DFT results

At the MACE-MPA-0 (machine-learned potential) level, monoclinic Hg2Ge2As3P (C2) shows an energy of formation of 0.05 eV per atom.
At the MACE-MPA-0 (machine-learned potential) level, orthorhombic BaFePdP2 (F222) shows a shear modulus (Hill average) of 34.69 GPa, a Young's modulus (Hill average) of 89.50 GPa, a highest zone-centre vibration of the computed cell of 335.0 cm⁻¹, a Poisson's ratio (Hill average) of 0.290, a longitudinal speed of sound in a polycrystal of 4.418 km/s and a transverse speed of sound in a polycrystal of 2.403 km/s.
At the HSE06+D3 level, C6F4I2 (P21/c) (+1% biaxial strain in the (001) plane) shows a lattice constant a of 8.227 Å, a lattice constant b of 6.119 Å, a lattice constant c of 9.135 Å, a density of 2.962 g/cm³, a mean distance to the nearest neighbour of 1.466 Å and a shortest distance from F to its first shell of neighbours of 1.336 Å. When C6F4I2 (P21/c) is measured, a = 6.219, b = 11.617, c = 5.788 Å (180 K, X-ray diffraction, on the paper's own axes).
According to HSE06, trigonal Cd2ZnS3 (P3m1) has a calculated band gap of 2.33 eV.
According to mBEEF, cubic TiCo4Cu (F-43m) (remark: doubtful) has an energy of formation of -0.14 eV per atom.
At the r²SCAN level, monoclinic Zr2Nb2Ge3 (C2/m) shows a density of states within about 0.2 eV of the Fermi level of 0.402 states/eV per atom.
According to r²SCAN, hexagonal CaPdP (P6_3/mmc) (biaxially strained by +2% in the (10-10) plane) has a lattice constant c of 8.551 Å, a density of 4.795 g/cm³, a mean distance to the nearest neighbour of 2.605 Å, a shortest distance from Ca to its first shell of neighbours of 3.133 Å, a longest distance from Ca to its first shell of neighbours of 3.202 Å and a strain normal to the (10-10) plane of -1.327 %.
According to SOGGA, Hf2FeSi2 (C2/m) (remark: doubtful: it includes the strain energy of another functional's geometry) has an energy of formation of -0.94 eV per atom.